First-principles data

With LDA, we obtain for MnGeS2 (Pmmm) (remark: doubtful: the gap is so narrow that the bands may be crossed or inverted) a calculated Eg of 0.14 eV.

Calculations on WSSe (P-6m2) with PET-OMAD-S+D3(BJ) (machine-learned potential) yield a mean atomic volume of 17.6 Å³/atom.

With GGA-PBE, we obtain for NbLiSe3 (C2/m) (remark: doubtful) a density of states within about 0.2 eV of the Fermi energy of 0.163 states/eV per atom.

With r²SCAN, we obtain for Sr2LaRuO6 (R-3) a maximum spin magnetic moment on a single atom of 2.117 μB.

With HSE, we obtain for TiSi3O8 (C222) a calculated minimum direct band gap of 5.019 eV.

Calculations on ordered Ca0.5Sr0.5F2 (R-3m) with GGA-PBEsol yield a lowest Γ-point phonon frequency excluding acoustic modes (imaginary reported as negative) of 115.0 1/cm.

Calculations on InLiCs2Cl6 (Fm-3m) (at 1.5 GPa) with r2SCAN+SOC yield a mean atomic volume of 26.2 Å³/atom. In the lab, InLiCs2Cl6 (R-3m) at ambient pressure shows a volume of 28.02 Å³/atom (diffraction).

With MS2, we obtain for Nb2Ti2CN (Pm) a density of states within about 0.2 eV of the Fermi energy of 0.457 states/eV per atom.

Calculations on ordered Ba0.5Sr0.5Hf0.5Zr0.5O3 (Pmmm) with GGA-PBE yield an E_form of -3.34 eV atom⁻¹.

Calculations on CoAgSi2 (Pmc21) (-3% biaxial strain in the (100) plane) with LDA yield a calculated Eg of 0.00 eV.

Calculations on AgTi2 (I4/mmm) (-1.5% uniaxial strain along [110]) with EAM (force field) yield a lowest Γ-point phonon frequency excluding acoustic modes (imaginary reported as negative) of 105.5 1/cm.

With GGA-PBEsol, we obtain for vacancy-ordered double perovskite TiRb2Cl6 (Fm-3m) a polycrystalline Poisson's ratio ν (Hill average) of 0.272, a polycrystalline longitudinal sound velocity of 2.837 km s⁻¹, a transverse sound velocity vt of the polycrystalline aggregate of 1.587 km s⁻¹ and a θD from the mean sound velocity of 175.6 K.

Calculations on zinc-blende GaP (-3% biaxial strain in the (001) plane, other dimensions held) with PET-OMat-S (machine-learned potential) (remark: without LO-TO splitting) yield an ω_max(Γ) of 373 1/cm. Measurements on unstrained GaP (zincblende, F-43m) find a highest zone-centre phonon of 365 cm⁻¹ (quoted experimental phonon frequency).

Calculations on Ga5Al3Se8 (P3m1) with PET-OMat-S+D3(BJ) (machine-learned potential) yield a mean atomic volume of 24.5 Å³/atom.

With PBE+D3(BJ), we obtain for CuAu-I ordered In0.5Ga0.5As (P-4m2) (+0.75% biaxial strain in the (001) plane) a strain energy per atom of 0.776 meV/atom and a mean in-plane stress σ∥ (positive = tensile) of 0.630 GPa.

Calculations on AlInO3 (R3m) with GGA-PBEsol (remark: doubtful) yield a density of states within about 0.2 eV of the Fermi energy of 0.145 states/eV per atom.

Calculations on CoAgGe2 (Pmn21) with r²SCAN (remark: doubtful: it includes the strain energy of another functional's geometry) yield an E_form of 0.25 eV atom⁻¹.

Calculations on α-Zn3P2 (P42/nmc) (+3% biaxial strain in the (100) plane, other dimensions held) with PET-OMat-S (machine-learned potential) yield a strain energy per atom of 14.47 meV/atom and a mean in-plane stress σ∥ (positive = tensile) of 3.875 GPa.

Calculations on RhSr2O2S2 (Imm2) (-1.5% uniaxial strain along [001]) with GGA-PBE yield a magnetic moment per atom of 0.12 Bohr magnetons per atom.

With LDA, we obtain for hexagonal-diamond Ge (P63/mmc) (+1% uniaxial strain along [11-20]) a lowest Γ-point phonon frequency excluding acoustic modes (imaginary reported as negative) of 52.99 1/cm.

Calculations on ordered W0.5Mo0.5Co3 (P-6m2) (+0.5% biaxial strain in the (0001) plane) with RPBE yield a magnetic moment per atom of 0.19 Bohr magnetons per atom.

With PBE+U, we obtain for CsAgVF6 (Imma) a calculated Eg sampled on the k-grid (possibly larger than the full-zone gap, set to 0 when less than 0.1 eV) of 0.00 eV.

Calculations on AlIn6As4Sb3 (Imm2) (+1% biaxial strain in the (001) plane, other dimensions held) with PBE+D3(BJ) yield a strain energy per atom of 2.045 meV/atom and a mean in-plane stress σ∥ (positive = tensile) of 1.052 GPa.

Calculations on ZnSiN2 (R-3m) (-1% biaxial strain in the (0001) plane) with LDA yield a calculated Eg of 2.14 eV.

Calculations on ZnAuLa2 (P4/mmm) (+2.4% biaxial strain in the (001) plane) with GGA-PBE yield a mean atomic volume of 27.4 Å³/atom.

Calculations on ordered WS1.75Te0.25 (P3m1) (-3% uniaxial strain along [11-20]) with PBE+D3(BJ) yield a mean atomic volume of 17.8 Å³/atom.

Calculations on ordered GaTe0.5Se0.5 (P-3m1) with optB88-vdW (remark: doubtful: the gap is so narrow that the bands may be inverted) yield a reciprocal of the direction-averaged inverse hole effective mass of 0.109 m_0.

With LAK, we obtain for cubic SrTiO3 (Pm-3m) a mean atomic volume of 12.3 Å³/atom. In the lab, it shows a volume of 11.85 Å³/atom (diffraction).

With GFN1-xTB (tight binding), we obtain for V3Ti4N7 (C2/m) (remark: without LO-TO splitting) an ω_max(Γ) of 493 1/cm.

Calculations on Si3GeSn2 (Imm2) (+3% uniaxial strain along [010], other dimensions held) with GGA-PBEsol yield a density of states within about 0.2 eV of the Fermi energy of 0.121 states/eV per atom, a strain energy per atom of 7.441 meV/atom and a stress along the uniaxial loading direction (positive for tension) of 3.101 GPa.

With GGA-PBEsol, we obtain for Ga (Cmce) (remark: doubtful: the k-mesh, or the interpolation on it, may be too coarse; without LO-TO splitting) an ω_max(Γ) of 239 1/cm. In the lab, it shows a highest zone-centre phonon of 246 cm⁻¹ (Raman scattering).

Calculations on CdCl2-type NiCl2 (-3% biaxial strain in the (0001) plane) with vdW-DF-C09 (remark: doubtful) yield a CBM effective mass of 1.35 m_0.